Calculated properties

With rev-vdW-DF2, we obtain for a sheet of SnSSe [P63mc] (3 layers) a mean electron effective mass of 0.33 m_e.

Calculations on orthorhombic Pd2Au3In8 [Cmmm] with DFT-r2SCAN yield a volume of 22 Å³/atom.

With DFT-r2SCAN, we obtain for the (110) surface of CsCl-type LuCd [Pm-3m] (10.2 Å film) a work function of 3.9 eV.

With PET-OMat-S (machine-learned potential), we obtain for monoclinic NbVCu4 [C2/m] a volume of 13 Å³/atom.

With DFT-HSE06, we obtain for Sn substituting for Ti in Ti2GaN [P63/mmc] (1 in 16) a density of states within about 0.4 eV of the Fermi level of 0.318 states/eV per atom.

Calculations on As_Se (site 1 of 2) in orthorhombic Hg4SSe3 [Pmm2] (1/12 substitution) with TM (remark: doubtful: it includes the strain energy of another functional's geometry) yield a substitution energy of 1.1 eV.

With DFT-r2SCAN, we obtain for the (010) surface of VMoO5 [Cm] (5.6 Å film) a work function of 5.5 eV.

With DFT-r2SCAN, we obtain for V_Ge^0 (site 2 of 5) in trigonal Sn6Ge5Si [P3m1] (cell size N_atoms = 36) a density of states within about 0.4 eV of the Fermi level of 0.195 states/eV per atom.

Calculations on Si substituting for Sb in half-Heusler ErNiSb [F-43m] (1 in 8) with DFT-r2SCAN yield a substitution energy of 1.1 eV.

Calculations on As_Sb^0 (site 4 of 4) in triclinic In5GaAs2Sb4 [P1] (relative to the pure elements, supercell of 36 atoms) with PET-MAD-S 1.6 (machine-learned potential) yield a formation energy of -0.2 eV.

With DFT-PBEsol, we obtain for monoclinic K2PbSeTe [P2_1/m] a lowest optical phonon at the zone centre (negative if imaginary) of 31.09 cm⁻¹.

Calculations on Cr_Co in cubic CoHfF6 [Fm-3m] (1/4 substitution) with DFT-PBEsol (remark: doubtful: the run may have ended in a false, metastable or unconverged electronic or spin state) yield a substitution energy of -1.9 eV.

Calculations on a (010)-oriented orthorhombic CaPtSi surface [Pnma] (d_slab = 8.7 Å) with DFT-HSE06 yield a density of states within about 0.2 eV of the Fermi level of 0.333 states/eV per atom.

With DFT (LDA), we obtain for orthorhombic HfMoZr6O16 [I222] a largest spin moment on one atom of 1.472 μB.

Calculations on a (001)-oriented tetragonal Zr2N surface [I4_1/amd] (d_slab = 7.1 Å) with DFT-HSE06 (remark: doubtful: it includes the strain energy of another functional's geometry) yield a surface energy of 1.9 J/m2.

With r2SCAN+SOC, we obtain for V_S^0 (site 3 of 3) in a sheet of WMoS3Se (cell size N_atoms = 36) (remark: doubtful) an ionization energy of 5.9 eV.

Calculations on CdSiPAs [I212121] with DFT-PBEsol yield a shear modulus (Hill average) of 35.83 GPa, a Young's modulus (Hill average) of 92.65 GPa, a Poisson's ratio (Hill average) of 0.293, a longitudinal speed of sound in a polycrystal of 5.165 km/s, a transverse speed of sound in a polycrystal of 2.795 km/s and an elastic Debye temperature of 329.9 K.

Calculations on CuAu-ordered CuInS2 [P-4m2] with DFT-HSE06 yield a formation energy of -0.6 eV/atom. Experiment gives CuInS2 (I-42d) a formation enthalpy of -221.7 kJ/mol.

Calculations on V_O^0 in triclinic Sc5O2 [P-1] (cell size N_atoms = 28) with DFT (LDA) yield a density of states within about 0.4 eV of the Fermi level of 1.147 states/eV per atom.

With PET-OMat-S (machine-learned potential), we obtain for a (111)-oriented cubic thallium hexachloroplatinate surface [Fm-3m] (d_slab = 22.4 Å) a surface energy of 0.0 J/m2.

With DFT-r2SCAN, we obtain for a (110)-oriented monoclinic La2AlSi surface [P2_1/m] (d_slab = 10.0 Å) a work function of 2.7 eV.

Calculations on trigonal PtSnMoS6 [P312] with rVV10 yield a bulk modulus of 39 GPa.

Calculations on cubic TiRuRhAl [F-43m] with PET-OMAD-S (machine-learned potential) yield a shear modulus (Hill average) of 116.8 GPa, a Young's modulus (Hill average) of 294.7 GPa, an elastic constant C11 of 371.6 GPa, an elastic constant C12 of 122.5 GPa, an elastic constant C44 of 112.0 GPa and a Poisson's ratio (Hill average) of 0.261.

With DFT-PBEsol, we obtain for a (100)-oriented tetragonal MoAl4 surface [I4/m] (d_slab = 9.8 Å) a work function of 4.6 eV.